LiO in P-62m was studied in PBEsol, where its lattice constant a equals 5.325 Å and its lattice constant c equals 3.935 Å.

Br substituting for Te (next to 6 Ge) in Ge2SbGaTe5 in P3m1 (5% Br) was studied in rev-vdW-DF2, where its lattice constant a equals 4.193 Å, its lattice constant c equals 16.92 Å, its mean distance from the doped site to its 6 nearest neighbours equals 3.074 Å and its change in volume per atom equals 0.801 %.

PdSe2 in Pa-3 was studied in PBEsol, where its lattice constant a equals 6.151 Å, its density equals 7.545 g/cm³, its mean distance to the nearest neighbour equals 2.489 Å and its shortest distance between two atoms equals 2.449 Å. Experimentally, PdSe2 (distorted pyrite-type orthorhombic, Pbca) has a density of 6.77 g/cm³.

CdI2-type MgBr2 was studied in PBE+D3(BJ), where its lattice constant a equals 3.814 Å, its lattice constant c equals 6.263 Å, its density equals 3.875 g/cm³, its mean distance to the nearest neighbour equals 2.670 Å and its mean spacing of the layers equals 6.263 Å. When it is measured, a = 3.81, c = 6.26 Å (powder X-ray diffraction) and the density is 3.72 g/cm³ (trigonal).

In3GaTe2Se2 in P3m1 was studied in PBE+D3(BJ), where its lattice constant a equals 4.122 Å and its lattice constant c equals 16.75 Å.

Sb2SeSTe in P2/m was studied in PBE+D3(BJ), where its lattice constant a equals 7.029 Å, its lattice constant b equals 4.062 Å, its lattice constant c equals 9.761 Å and its β of the conventional cell equals 103.5 °.

Within PBEsol, NbP in I41md is found to have a lattice constant a of 3.320 Å, a lattice constant c of 11.29 Å, a density of 6.611 g/cm³, a mean distance to the nearest neighbour of 2.519 Å and a shortest distance between two atoms of 2.519 Å. Experiment gives it a = 3.34, c = 11.408 Å (β) and a density of 6.5 g/cm³ (tetragonal, 298 K).

A Ge atom occupying a Si lattice site (next to 2 Co, 2 Ni and 6 Si) in CoNi3Si8 in Cmmm (12.5% Ge) was studied in PBEsol, where its lattice constant a equals 7.635 Å, its lattice constant b equals 10.74 Å, its lattice constant c equals 3.821 Å, its mean distance from the doped site to its 10 nearest neighbours equals 2.561 Å and its change in volume per atom equals 2.184 %.

Within PBEsol, InGaAlSb3 in Imm2 is found to have a lattice constant a of 4.424 Å, a lattice constant b of 4.431 Å, a lattice constant c of 18.82 Å, a density of 5.191 g/cm³, a mean distance to the nearest neighbour of 2.691 Å and a mean distance from Sb to its 4 nearest neighbours of 2.714 Å.

Within LDA, TiCoNiSi6 in Cm is found to have a lattice constant a of 5.097 Å, a lattice constant b of 5.099 Å and a lattice constant c of 9.748 Å.

ScInO3 in C2/m was studied in PBE, where its lattice constant a equals 11.96 Å, its lattice constant b equals 3.242 Å, its lattice constant c equals 6.930 Å, its density equals 5.348 g/cm³, its mean distance to the nearest neighbour equals 2.066 Å and its β of the conventional cell equals 106.3 °.

Within PBE, Cs2Te3 in Cmc21 is found to have a lattice constant a of 8.638 Å, a lattice constant b of 12.56 Å, a lattice constant c of 8.738 Å, a density of 4.545 g/cm³, a mean distance to the nearest neighbour of 3.251 Å and a mean distance from Te to its nearest neighbour of 2.834 Å.